{"formula": "tetragonal La2Pd2Sn", "sg": "P4/mbm, tetragonal", "xc": "DFT (r2SCAN)", "average volume per atom [A^3/atom]": 25}
{"formula": "HfPd2Ag", "sg": "P4/mmm", "case": "neutral Ag vacancy, 32-atom cell, from the pure elements", "xc": "DFT (PBEsol)", "energy of formation [eV]": 1.2}
{"formula": "YNi4As2", "sg": "P42/mnm", "case": "(001) surface, 9.3 Å film", "xc": "hybrid DFT (HSE06)", "calculated electronic band gap [eV]": 0.0}
{"formula": "triclinic Pb2Sn2S3Te", "sg": "P-1, triclinic", "case": "neutral tin vacancy, calculated in a cell of 32 atoms", "xc": "DFT (r2SCAN)", "calculated largest gap near E_F [eV]": 0.426, "calculated E_gap (HOMO-LUMO) [eV]": 0.061}
{"formula": "cubic CaYAgAl", "sg": "F-43m, cubic", "xc": "hybrid DFT (HSE06)", "calculated electronic band gap [eV]": 0.0}
{"formula": "tetragonal Sc2Hf2Pd9Pt3", "sg": "I4/mmm, tetragonal", "xc": "DFT (PBEsol)", "near-Fermi-level density of states (DOS, window half-width ≈ 0.4 eV) [states/eV per atom]": 0.488, "mixing energy relative to ScHfPt6 and ScHfPd6 in the P4/mmm structure [meV per atom]": -6.228}
{"formula": "rhombohedral Mn2Fe4Ni", "sg": "R-3m, rhombohedral", "xc": "MACE-MPA-0 (machine-learned potential)", "remark": "without LO-TO splitting", "highest Γ-point phonon frequency [cm⁻¹]": 210}
{"formula": "monoclinic Mg3Ga2GeO8", "sg": "Cm, monoclinic", "case": "neutral gallium vacancy (site 1 of 2), calculated in a cell of 28 atoms", "xc": "DFT (r2SCAN)", "average outward displacement of the defect's nearest neighbors [Å]": 0.079, "largest displacement of a host atom [Å]": 0.313}
{"formula": "ZrCuGa", "sg": "P-6m2", "case": "Hf substituting for Zr (site 1 of 2), 1 in 12", "xc": "DFT (r2SCAN)", "lattice parameter a [Å]": 4.160, "c [Å]": 6.594, "mean distance between the dopant and its 14 nearest neighbours [Å]": 2.929, "change in cell volume per atom [%]": -0.247}
{"formula": "Cd5ZnTe6", "sg": "P31m", "case": "(10-10) surface, 6.8 Å film", "xc": "HSEsol", "conduction band minimum below the vacuum level [eV]": 3.4}
{"formula": "LaLuO3", "sg": "P3m1", "case": "(11-20) surface, 3.7 Å film", "xc": "AM05", "calculated min. direct gap [eV]": 3.466, "experiment": "LaLuO3 (Pnma): optical gap 5.6 eV (at an unstated temperature, on a single crystal)"}
{"formula": "Ra2CaSeO6", "sg": "Fm-3m", "case": "(110) surface, 8.8 Å film", "xc": "PET-MAD-S 1.6 (machine-learned potential)", "surface formation energy [J m-2]": 1.4}
{"formula": "rhombohedral V4Cr", "sg": "R-3m, rhombohedral", "xc": "DFT (PBEsol)", "average volume per atom [A^3/atom]": 13}
{"formula": "monoclinic Sb2AsS2", "sg": "C2/m, monoclinic", "case": "nanosheet, 3-layer stack", "xc": "SCAN+rVV10", "calculated electronic band gap [eV]": 0.7}
{"formula": "tetragonal Hf4ZrCo5", "sg": "P4/mmm, tetragonal", "xc": "hybrid DFT (HSE06)", "highest spin moment of any atom [Bohr magnetons]": 1.694}
{"formula": "hexagonal MgRu6As4", "sg": "P-6m2, hexagonal", "case": "platinum substitutional on ruthenium (4-fold site), 1 in every 18 substituted", "xc": "DFT (r2SCAN)", "energy of substitution [eV]": -0.4}
{"formula": "rhombohedral SrHgO2", "sg": "R-3m, rhombohedral", "case": "bismuth substitutional on mercury, 1 in every 7 substituted", "xc": "MS1", "net spin magnetic moment per cell [Bohr magnetons]": 0.999, "highest spin moment of any atom [Bohr magnetons]": 0.275}
{"formula": "monoclinic MgY6Ru5", "sg": "C2/m, monoclinic", "case": "palladium substitutional on ruthenium (site 3 of 3), 1 in every 10 substituted", "xc": "DFT (PBEsol)", "energy of substitution [eV]": -1.4}
{"formula": "B2 TiRu", "case": "iron substitutional on ruthenium, 1 in every 16 substituted", "xc": "hybrid DFT (HSE06)", "energy of substitution [eV]": 2.1}
{"formula": "rock-salt SrSe", "sg": "Fm-3m", "xc": "DFT-LDA", "static dielectric constant ε_0": 11, "experiment": "static permittivity 8.5"}
{"formula": "trigonal Rb2LiAlF6", "sg": "P-3m1, trigonal", "xc": "DFT (PBEsol)", "elastic modulus C13 [GPa]": 1.89, "elastic modulus C33 [GPa]": 83.60, "elastic modulus C44 [GPa]": 1.78, "Poisson's ratio (Voigt–Reuss–Hill average)": 0.339}
{"formula": "rhombohedral Ba2BiTaO6", "sg": "R-3, rhombohedral", "case": "lutetium substitutional on tantalum, 1 in every 4 substituted", "xc": "DFT (r2SCAN)", "highest spin moment of any atom [Bohr magnetons]": 0.185}
{"formula": "tetragonal CsCaP", "sg": "P4/nmm, tetragonal", "case": "neutral phosphorus vacancy, calculated in a cell of 48 atoms", "xc": "BEEF-vdW", "remark": "doubtful: the moment doesn't fit the electron count, so bands are partly filled on this k-mesh", "net spin magnetic moment per cell [Bohr magnetons]": 0.748, "highest spin moment of any atom [Bohr magnetons]": 0.028}
{"formula": "(001) orthorhombic Ti6Ru5Ir surface", "sg": "Immm, orthorhombic", "case": "slab thickness = 12.9 Å", "xc": "DFT (r2SCAN)", "electron work function [eV]": 4.6}
{"formula": "VMn2As", "sg": "Fm-3m", "case": "(110) surface, 12.0 Å film", "xc": "PBEsol+DMFT", "largest long-lived d-shell local moment in the paramagnetic state [Bohr magnetons]": 1.146, "largest instantaneous d-shell magnetic moment [Bohr magnetons]": 2.280, "quasiparticle mass enhancement": 1.824}
{"formula": "(10-10) trigonal CoPd surface", "sg": "P-3m1, trigonal", "case": "slab thickness = 4.6 Å", "xc": "WC", "magnetic moment [μ_B/atom]": 1.1}
{"formula": "Mg6Ga5Al", "sg": "Immm", "xc": "DFT (r2SCAN)", "E_f [eV/atom]": -0.1}
{"formula": "(110) tetragonal ZrPbO4 surface", "sg": "I41md, tetragonal", "case": "slab thickness = 4.9 Å", "xc": "r²SCAN+rVV10", "remark": "doubtful: it includes the strain energy of another functional's geometry", "surface formation energy [J m-2]": 1.4}
{"formula": "rhombohedral YSc2In2N5", "sg": "R3m, rhombohedral", "xc": "PET-MAD-S 1.6 (machine-learned potential)", "bulk modulus B_0 [GPa]": 180}
{"formula": "tetragonal SrCa2Ga2", "sg": "P4/mbm, tetragonal", "case": "neutral gallium vacancy, 30-atom cell, μ_i = μ_i(pure element)", "xc": "PET-MAD-S 1.6 (machine-learned potential)", "energy of formation [eV]": 1.2}
{"formula": "orthorhombic Ba2WO5", "sg": "Pnma, orthorhombic", "case": "platinum substitutional on tungsten, 1 in every 4 substituted", "xc": "DFT (PBEsol)", "net spin magnetic moment per cell [Bohr magnetons]": 2, "highest spin moment of any atom [Bohr magnetons]": 0.602}
{"formula": "(001) tetragonal CeRu4Sn6 surface", "sg": "I-42m, tetragonal", "case": "slab thickness = 9.7 Å", "xc": "DFT (r2SCAN)", "electron work function [eV]": 4.7}